Computed values

According to rVV10, a two-dimensional crystal of BN (space group #187) (thickness of 3 layers) has a cleavage energy E_cl of 0.48 J/m2.

At the GGA-PBEsol level, the (11-20) surface of In3NP2 (space group #156) (5.9-Å-thick slab) shows an E_vac − E_VBM of 5.08 eV.

At the LDA level, the (110) surface of SiO2 (space group #20) (13.1-Å-thick slab) shows a calculated bandgap of 2.02 eV. When bulk SiO2 (phase not stated) is measured, the band gap is 9.0 eV (300 K).

According to PW91, B2 FeRh (space group #221) has a DOS within ~0.2 eV of E_F of 1.029 states/eV per atom, an average Fermi velocity of 3.043 10⁵ m/s, a spin polarisation near the Fermi level of -77.59 % and a largest local magnetic moment (spin contribution) of 3.154 μB. Experimentally, it has an ordered moment of 3 μB (CsCl structure, for Fe, neutron scattering).

According to r²SCAN, a neutral Li(i) center in WMoS4 (space group #160) (periodic cell with 24 atoms) has a calculated largest energy gap near the Fermi level of 0.858 eV and a calculated energy of the lowest unoccupied state relative to the highest occupied state of 0.000 eV. In experiments on Mo0.5W0.5S2 (R3m), the band gap is 2.2 eV (nanostructure, 1 layer, 295 K, scanning tunnelling spectroscopy).

According to GGA-PBE, the (100) surface of SrAgSeF (space group #129) (8.4-Å-thick slab) has a calculated E_g^dir of 0.778 eV.

According to GGA-PBE, the (10-10) surface of C14 Mg2Y (10.4-Å-thick slab) has an E_vac − E_F of 3.39 eV.

At the GGA-PBE level, the (11-20) surface of Al2PSb (space group #160) (14.4-Å-thick slab) shows a CBM depth below vacuum of 4.30 eV.

At the GGA-PBEsol level, the (11-20) surface of Zn5SSe2Te2 (space group #160) (4.1-Å-thick slab) shows a CBM depth below vacuum of 3.15 eV.

At the GGA-PBEsol level, the (11-20) surface of BaCa2Sb2 (space group #164) (7.6-Å-thick slab) shows a CBM depth below vacuum of 2.39 eV.

At the LDA level, the (11-20) surface of WSiC2 (space group #156) (4.6-Å-thick slab) shows an E_vac − E_F of 4.63 eV.

According to WC, Sn substituting for Nb in Li2BiNbO6 (space group R-3) (1 in 4) has a net spin magnetic moment per cell of 0.994 μB and a largest local magnetic moment (spin contribution) of 0.092 μB.